Calculated properties

When kesterite-type Cu₂Se₄SnZn ((100) biaxial strain, ε = +3%) is calculated with PBEsol, the energy relative to the unstrained cell is 8.202 meV/atom and the mean in-plane stress, positive in tension is 1.948 GPa.
We ran MACE-MPA-0 (machine-learned potential) on AlNi₃ [Fm3̄m, #225] (under an applied pressure of 3 GPa) (remark: without LO-TO splitting) and found that its highest zone-center phonon is 312 cm⁻¹.
We ran PBE on CuIn4 [C2/m] (at 6 GPa) and found that its volume is 21.6 Å³ per atom.
We ran PET-OMat-S (machine-learned potential) on Ti3Al3C5 [P63/mmc] and found that its volume is 10.8 Å³ per atom.
When HfO₆Sc₂Sr [P4/mmm, #123] is calculated with PBE, the electron effective mass is 0.65 electron masses.
In the lab, S2W (P63/mmc) shows a bulk modulus of 61 GPa. When rhombohedral S₂W is calculated with optB88-vdW, the bulk modulus is 59 GPa.
When BInN₂ [R3m, #160] is calculated with PBEsol, the lattice constant a is 3.050 Å, the lattice constant c is 15.52 Å, the density is 6.125 g/cm³ and the mean distance to the nearest neighbour is 1.701 Å.
When Cd₃Se₄Zn [Cm, #8] is calculated with HSE06@PBE, the computed smallest direct gap is 1.426 eV.
We ran LDA on PtSSe₃V [P3m1, #156] and found that its density of states within about 0.2 eV of the Fermi level is 0.476 states/eV per atom, its spin polarisation near the Fermi level is 76.16 % and its largest spin moment on one atom is 1.241 μB.
When rhombohedral BiFeO₃ [R3c, #161] ((0001) biaxial strain, ε = +0.75%) is calculated with PBEsol (remark: doubtful), the hole mass (harmonic mean over directions) is 3.042 m_e.
Experimentally, ClCs (Pm-3m) has a highest zone-centre phonon of 101 cm⁻¹ (film, far-infrared transmission). When alpha-ClCs ((110) biaxial strain, ε = -0.75%) is calculated with PBE (remark: without LO-TO splitting), the highest zone-center phonon is 82 cm⁻¹.
We ran PBEsol on HfNi₆Ta [P6̄m2, #187] and found that its volume is 12.1 Å³ per atom.